Computed values

vacancy-ordered double perovskite Rb2TeCl6; LDA; volume: 26.5 Å³/atom [expt.: volume 29.66 Å³/atom (diffraction)]